Calculated properties

1. cinnabar (mercury sulfide) (P3_221), (11-20)-plane biaxial strain: -1.6%: rVV10 (remark: without LO-TO splitting) top optical phonon 311 cm⁻¹ [measured: unstrained HgS (cinnabar, P3121): highest zone-centre phonon = 347.6 cm⁻¹ (powder, Raman spectroscopy)]
2. TiCo2Al2 (I4/mmm), under an applied pressure of 2 GPa: PBEsol lattice constant a 2.739 Å, lattice constant c 17.09 Å, density 5.689 g/cm³, mean distance to the nearest neighbour 2.491 Å, shortest distance from Co to its first shell of neighbours 2.390 Å, longest distance from Co to its first shell of neighbours 2.931 Å
3. IrRhZnAl (F-43m): optB88-vdW density of states within about 0.2 eV of the Fermi level 0.263 states/eV per atom, mean Fermi velocity 8.849 10⁵ m/s
4. Nb3TaMo4 (P4/mmm): PET-MAD-S 1.6 (machine-learned potential) (remark: without LO-TO splitting) top optical phonon 228 cm⁻¹
5. V2Se (P4/nmm), at the lattice parameters of V2Te: HSE03+SOC density of states within about 0.2 eV of the Fermi level 0.688 states/eV per atom
6. Mg3Cd3S5Se (P3m1): PET-OMAD-S (machine-learned potential) volume 24 Å³ per atom
7. wolframite-type gallium tantalate (P2/c), (001)-plane biaxial strain: +2.4%: PBEsol lowest optical phonon at the zone centre (negative if imaginary) 106.6 cm⁻¹
8. Ag2ZnCl4 (I-4): PBEsol volume 25 Å³ per atom
9. SnHf2SiO8 (C2/m): PBEsol energy of formation -2.9 eV per atom
10. Ir2Cu2Ni (C2/m): HSE03 net moment 0.2 μB per atom
11. selenium (Se) (C2/m), under an applied pressure of 1 GPa: HSE06+D3(BJ) (remark: doubtful: it relaxed to a cell whose proportions differ from the given one's by over 8%) lowest optical phonon at the zone centre (negative if imaginary) 109.9 cm⁻¹
12. NiSe6Br2 (P-1), on the lattice of PdSe6Br2: r²SCAN+rVV10 lowest optical phonon at the zone centre (negative if imaginary) 53.91 cm⁻¹
13. YTiP2 (R-3m): WC computed band gap 0.0 eV
14. titanium disulfide (TiS2) (P4_2/mnm): r²SCAN (remark: without LO-TO splitting) top optical phonon 404 cm⁻¹
15. zinc oxide (ZnO) (P6_3mc), (11-20)-plane biaxial strain: +0.5%: r²SCAN+D4 volume 12 Å³ per atom
16. RhIrCu6 (P4/mmm): PET-OMat-S (machine-learned potential) shear modulus (Hill average) 47.81 GPa, Young's modulus (Hill average) 131.3 GPa, elastic constant C11 193.3 GPa, elastic constant C12 161.3 GPa, elastic constant C13 161.8 GPa, elastic constant C33 193.6 GPa
17. Ca2PdAu (Amm2): PET-OMAD-S (machine-learned potential) lowest optical phonon at the zone centre (negative if imaginary) 76.20 cm⁻¹
18. Sn4S5 (I4/m), (110)-plane biaxial strain: -1.2%: LDA computed band gap 0.0 eV
19. CsKPdSi2 (P-6m2): rev-vdW-DF2 mean electron mass 0.34 electron masses
20. MgLaCu2Ge2 (P-3m1): SevenNet-l3i5 (machine-learned potential) volume 19 Å³ per atom
21. CsLiTe (P-6m2): MACE-MPA-0 (machine-learned potential) shear modulus (Hill average) 12.38 GPa, Young's modulus (Hill average) 29.86 GPa, elastic constant C11 41.16 GPa, elastic constant C12 11.76 GPa, elastic constant C13 6.60 GPa, elastic constant C33 25.50 GPa
22. BaLa (P-6m2): LDA energy of formation 0.2 eV per atom
23. Mg5S3Se2 (Cm): optB88-vdW+U computed band gap 2.8 eV
24. MgCd2Se2Te (Cmc21): PET-OMat-S (machine-learned potential) mean lattice thermal conductivity at 300 K 2.728 W/(m K), mean lattice thermal conductivity at 300 K with a single isotope of each element 2.778 W/(m K)